Simulation summary

Hf4CN3 (P4/mmm)
functional: GGA-PBEsol
bulk modulus B: 275 GPa

copper tantalum oxide CuTa₃O₈ (P6̄2m)
functional: r²SCAN
bulk modulus B: 274 GPa

intermetallic Zr₂TiCu₃ (P6₃/mmc)
functional: r²SCAN
bulk modulus B: 126 GPa

CaAl2O4 (P21/c)
functional: r²SCAN
bulk modulus B: 90 GPa

DyAlO3 (P63/mmc)
functional: r²SCAN
bulk modulus B: 193 GPa

scandium vanadium carbide ScVC₂ (Pnma)
functional: r²SCAN
bulk modulus B: 210 GPa

scandium titanium sulfide ScTiS₃ (R3̄)
functional: r²SCAN
bulk modulus B: 65 GPa

TiAuAl (F-43m)
functional: r²SCAN
bulk modulus B: 131 GPa

MgCu (Pm-3m)
functional: r²SCAN
bulk modulus B: 77 GPa

Y₃PS₃ (R3c)
functional: r²SCAN
bulk modulus B: 72 GPa

tungsten molybdenum telluride W₃MoTe₈ (P6₃/mmc)
functional: r2SCAN+rVV10
bulk modulus B: 40 GPa

magnesium cobalt germanide MgCoGe (P4/nmm)
functional: r²SCAN
bulk modulus B: 90 GPa

Cs2HgZn2SnTe6 (C2/c)
functional: r2SCAN+rVV10
bulk modulus B: 24 GPa

Ba2C12HF (P-6m2)
functional: r²SCAN
bulk modulus B: 139 GPa

beryllium carbonate (R3̄c)
functional: r²SCAN
bulk modulus B: 169 GPa

CaNd3Te4 (Cmmm)
functional: r²SCAN
bulk modulus B: 56 GPa

platinum gallium vanadium telluride PtGa₂V₂Te₇ (P3m1)
functional: r2SCAN+D4
bulk modulus B: 35 GPa

Mg3TeO6 (R-3)
functional: r²SCAN
bulk modulus B: 137 GPa

rhombohedral bismuth(III) telluride
functional: r2SCAN+rVV10
bulk modulus B: 29 GPa
measured: bulk modulus = 28.1 GPa (powder, equation-of-state fit below 3.2 GPa)

PtSi₂P₂ (C2/c)
functional: r²SCAN
bulk modulus B: 135 GPa

La₄LuBiV₆O₂₄ (C2)
functional: r²SCAN
bulk modulus B: 135 GPa

CdZnSb4 (P21/c)
functional: r2SCAN+rVV10
bulk modulus B: 43 GPa

intermetallic Cu₃Ag₃Sn₂ (P6̄m2)
functional: r²SCAN
bulk modulus B: 102 GPa

Ni4V2O9 (P-3c1)
functional: r2SCAN+U
bulk modulus B: 197 GPa